First-principles data

| formula | space group | system | theory | mean atomic volume [Å3/atom] | lab value |
|---|---|---|---|---|---|
| C40 VSi2 | P6222 | - | HSE12s | 12 | volume 12.82 Å³/atom (diffraction) |
| PdAgZn2 | Fm-3m | - | HSE06 | 15 | - |
| RuSn2 | I4/mcm | -2% biaxial strain in the (110) plane | GGA-PBEsol | 19 | unstrained RuSn2 (I4/mcm): volume 19.37 Å³/atom (diffraction) |
| ScZr2AgCu2Al3 | No. 38 | - | HSE06 | 17 | - |
| LuScSe2 | No. 123 | - | r2SCAN+rVV10 | 21 | - |
| TiRh7 | Fm-3m | +3% biaxial strain in the (001) plane | r²SCAN | 14 | - |
| La2CoRh2Ni | No. 12 | -0.8% uniaxial strain along [010] | MACE-MPA-0 (machine-learned potential) | 18 | - |
| Ca5Ga | No. 123 | - | GGA-PBEsol | 35 | - |
| WPtMo2S8 | P-6m2 | - | HSE06+D3(BJ) | 17 | - |
| Hf2PdSb3 | No. 115 | - | rev-vdW-DF2 | 22 | - |
| Cd4PbS3Te2 | No. 160 | - | HISS+SOC | 31 | - |
| Ba2GaO3Cl | No. 129 | - | r2SCAN+rVV10 | 17 | - |
| chalcopyrite CuTlTe2 | - | -1.5% biaxial strain in the (001) plane | r²SCAN | 31 | - |
| cadmium sulfide | No. 136 | -2.4% uniaxial strain along [110] | GGA-PBEsol | 26 | unstrained CdS (F-43m): volume 24.81 Å³/atom (diffraction) |
| GaAl2BSb4 | No. 38 | - | LDA | 25 | - |
| NbAl3 | P4/mmm | - | OFR2 | 16 | - |
| ScAg3As2O8 | No. 12 | at 4 GPa | r²SCAN | 13 | - |
| CuAu-ordered copper indium diselenide | - | +1.5% biaxial strain in the (001) plane | r²SCAN | 25 | unstrained CuInSe2 (I-42d): volume 24.24 Å³/atom (diffraction) |
| Hg5AuCu2 | No. 139 | - | HSE06 | 19 | - |
| MoVC | I-42d | - | r²SCAN | 12 | - |
| indium monotelluride | No. 12 | - | r2SCAN+D3(BJ) | 36 | InTe (Fm-3m): volume 29.22 Å³/atom (diffraction) |
| barium zirconium selenide | No. 65 | - | r²SCAN | 29 | - |
| YLaAl2Si2 | No. 164 | - | GGA-PBEsol | 21 | - |
| InGaAl2P4 | No. 111 | +1.6% uniaxial strain along [001] | PET-OMAD-S (machine-learned potential) | 22 | - |